First-principles data

[CHGNet 0.3.0 (machine-learned potential)] In2GaY2As in Amm2, at 0.5 GPa: atomic volume = 23.8 A^3/atom
[RPBE] GaScN2 in P3m1, at 3 GPa: atomic volume = 13.3 A^3/atom
[DFT-PBEsol] silver(I,III) oxide (AgO) in P4_2/mmc, +0.75% biaxial strain in the (001) plane: atomic volume = 14.4 A^3/atom; vs experimental value: unstrained AgO (C2/c): volume = 13.33 Å³/atom (diffraction)
[PET-OMat-S (machine-learned potential)] HfSnO4 in P21/m, -1% biaxial strain in the (010) plane: atomic volume = 11.8 A^3/atom
[RPBE] trigonal barium disilicide: atomic volume = 26.5 A^3/atom; vs experimental value: volume = 25.20 Å³/atom (diffraction)
[DFT-PBEsol] Ni3PtSiGe3 in Pm, -3% biaxial strain in the (001) plane: atomic volume = 13.2 A^3/atom
[DFT-r2SCAN] Pt2Pd3Ge2Sn3 in P3m1, at 4 GPa: atomic volume = 19.4 A^3/atom
[PET-OMAD-S (machine-learned potential)] β-divanadium nitride in P-31m, +1% uniaxial strain along [11-20]: atomic volume = 10.2 A^3/atom
[PET-OMat-S (machine-learned potential)] Sc2GeSiO7 in Cm, -1.6% biaxial strain in the (001) plane: atomic volume = 12.1 A^3/atom
[DFT-PBE] Fe2BiLaO6 in R3: atomic volume = 12.6 A^3/atom
[DFT-PBEsol] Al3TiO6 in R3: atomic volume = 9.1 A^3/atom
[DFT-PBEsol] SiGe in I-4m2, -0.8% biaxial strain in the (001) plane: atomic volume = 21.1 A^3/atom
[r2SCAN+SOC] AuC6 in P6/mmm (remark: doubtful: it relaxed to a cell whose proportions differ from the given one's by over 8%): atomic volume = 13.5 A^3/atom
[rVV10] NiPS3 in C2/m: atomic volume = 18.9 A^3/atom
[PET-OMAD-S (machine-learned potential)] InScY2N4 in Cm, -2% biaxial strain in the (001) plane: atomic volume = 12.8 A^3/atom
[DFT-PBEsol] CsCl-type SiRu in Pm-3m: atomic volume = 12.3 A^3/atom
[AM05] SnPbTe2 in R-3m: atomic volume = 32.5 A^3/atom
[rev-vdW-DF2] Tl2GeCl3I3 in R3m, +1.5% biaxial strain in the (0001) plane: atomic volume = 33.2 A^3/atom
[DFT-PBEsol] MoW2Nb in Pm: atomic volume = 16.0 A^3/atom
[DFT (LDA)] copper(II) oxide (CuO) in P4_2/mmc, +0.5% biaxial strain in the (001) plane: atomic volume = 10.4 A^3/atom; vs experimental value: unstrained CuO (C2/c): volume = 10.13 Å³/atom (diffraction)
[DFT-PBEsol] hcp cadmium metal, at 6 GPa: atomic volume = 19.3 A^3/atom; vs experimental value: Cd (P63/mmc) at ambient pressure: volume = 21.59 Å³/atom (diffraction)
[DFT (LDA)] NiPt2PdSi4 in Pm: atomic volume = 13.9 A^3/atom
[PBE+D3(BJ)] 1T'-tantalum ditelluride, -4.5% uniaxial strain along [100]: atomic volume = 24.6 A^3/atom; vs experimental value: unstrained TaTe2 (C2/m): volume = 26.32 Å³/atom (diffraction)
[PBE+D3(BJ)] SnPtTe4 in P2/m: atomic volume = 26.9 A^3/atom
[PET-MAD-S 1.6 (machine-learned potential)] L11 CuPt in R-3m, -1% biaxial strain in the (0001) plane: atomic volume = 13.5 A^3/atom
[PET-OMat-S (machine-learned potential)] Cu4NH in P-43m, -1.2% biaxial strain in the (001) plane: atomic volume = 10.9 A^3/atom
[DFT-PBEsol] TiZrSr2O6 in Pmm2: atomic volume = 13.1 A^3/atom
[PET-MAD-S 1.6 (machine-learned potential)] Pt2CoRuSi8 in P2/m, at 2.5 GPa: atomic volume = 14.6 A^3/atom
[CHGNet 0.3.0 (machine-learned potential)] Cd3PSb in P3m1, at 2 GPa: atomic volume = 25.3 A^3/atom
[DFT-PBEsol] K2TaNbO6 in Amm2, -0.75% biaxial strain in the (001) plane: atomic volume = 12.6 A^3/atom
[PET-OMAD-S (machine-learned potential)] Ru2NbTa in P4/mmm: atomic volume = 15.6 A^3/atom
[PET-MAD-S 1.6 (machine-learned potential)] GeSnO4 in P21/c: atomic volume = 10.6 A^3/atom